## trigonal MgCd5S2Te4 in P3m1, No. 156
DFT-PBEsol results
ΔEf: -0.5 eV atom⁻¹

## tetragonal barium silicide (BaSi2) in I4_1/amd, No. 141
DFT-r2SCAN results
ΔEf: -0.4 eV atom⁻¹
measured: BaSi2 (Pnma): formation enthalpy -36.6 kcal/mol (298 K)

## tetragonal TiSi4C5 in I-4, No. 82
DFT-HSE06 results
remark: doubtful: it includes the strain energy of another functional's geometry
ΔEf: -0.2 eV atom⁻¹

## cubic FeNi2Ge in Fm-3m, No. 225
DFT-HSE06 results
ΔEf: -0.3 eV atom⁻¹
measured: FeNi2Ge (alloy, Pm-3m): formation enthalpy -103.2 kJ/mol (high-temperature direct reaction calorimetry)

## rock-salt rubidium iodide
RPA@r2SCAN results
ΔEf: -1.9 eV atom⁻¹
measured: formation enthalpy -328.3 kJ/mol (rock-salt, 298 K)

## Pb2HgSe2Te in P-3m1
DFT (LDA) results
ΔEf: -0.3 eV atom⁻¹

## cubic MnFe2Al in Fm-3m, No. 225
DFT-HSE06 results
remark: not the ground state; doubtful
ΔEf: 0.1 eV atom⁻¹

## monoclinic Mo3Al2Si4 in C2, No. 5
DFT-r2SCAN results
ΔEf: -0.4 eV atom⁻¹